| compound | space group | system | functional | cell volume per atom [Å^3/atom] | experiment |
|---|---|---|---|---|---|
| La2Pd2Pb | P4/mbm | - | PET-MAD-S 1.6 (machine-learned potential) | 25.7 | volume 24.87 Å³/atom (diffraction) |
| 3R-copper indium oxide | - | +0.5% biaxial strain in the (10-10) plane | DFT-PBEsol | 13.8 | unstrained CuInO2 (R-3m): volume 13.60 Å³/atom (diffraction) |
| MoRe | R-3m | at 16 GPa | PET-OMat-S (machine-learned potential) | 14.7 | - |
| In2TlAlSb4 | P-4m2 | - | MACE-MPA-0 (machine-learned potential) | 34.9 | - |
| Ga2Al2PSb3 | Pm | - | MACE-MPA-0+D3(BJ) (machine-learned potential) | 26.5 | - |
| AgBiO2 | P4mm | at 3 GPa | DFT-PBEsol | 14.2 | - |
| rutile titanium dioxide | - | +1.5% biaxial strain in the (001) plane | DFT-PBE | 10.9 | unstrained TiO2 (P42/mnm): volume 10.41 Å³/atom (diffraction) |
| CdZnSe2 | R3m | - | DFT-r2SCAN | 25.7 | - |
| Cs2AuInBr6 | Pmn21 | - | MACE-MPA-0 (machine-learned potential) | 37.6 | - |
| cobalt monosilicide | Fm-3m | - | GFN1-xTB (tight binding) | 13.0 | - |
| Ru2GeSi | P4/mmm | -1% biaxial strain in the (110) plane | DFT-r2SCAN | 12.9 | - |
| HfTi2N3 | P-3m1 | -0.5% uniaxial strain along [0001] | PET-OMat-S (machine-learned potential) | 10.3 | - |